Calculated properties

Crystal; Space group; System; Method; Remark; Highest zone-center phonon [cm-1]; experiment
In4P3Sb; P-43m; +0.8% biaxial strain parallel to (001); GFN1-xTB (tight binding); without LO-TO splitting; 323; -
LaO6Sc2Y; R32; -; MACE-MPA-0 (machine-learned potential); without LO-TO splitting; 664; -
BrI2PbRb; P4/mmm; pressure: 4 GPa; PBEsol; without LO-TO splitting; 173; -
Se3SnTeZr; -; nanosheet, biaxially strained in plane by +3%; PET-OMAD-S (machine-learned potential); without LO-TO splitting; 232; -
rocksalt scandium bismuthide; Fm-3m; uniaxial strain ε = +0.5% along [111]; PBEsol; without LO-TO splitting; 197; -
InBiSb2; P-4m2; -; PBEsol; without LO-TO splitting; 156; -
4H-silicon carbide; -; +2.4% axial strain along [1-100] at fixed cross-section; non-SCC DFTB (tight binding); without LO-TO splitting; 778; unstrained SiC (3-layer polytype, F-43m): highest zone-centre phonon 795 cm⁻¹ (Raman)
MgO2Zn; R-3m; +1% axial strain along [11-20] at fixed cross-section; MACE-MPA-0 (machine-learned potential); without LO-TO splitting; 539; -
Ge3Si5; Amm2; -1% biaxial strain parallel to (100); PBEsol; without LO-TO splitting; 496; -
cubic double perovskite cesium silver indium bromide; -; pressure: 4.5 GPa; PBE; without LO-TO splitting; 202; -
tin antimonide; P4/mmm; -; PET-OMAD-S (machine-learned potential); without LO-TO splitting; 121; -
yttrium hexaboride; Pm-3m; constrained to the LaB6 lattice; PBEsol; without LO-TO splitting; 1292; -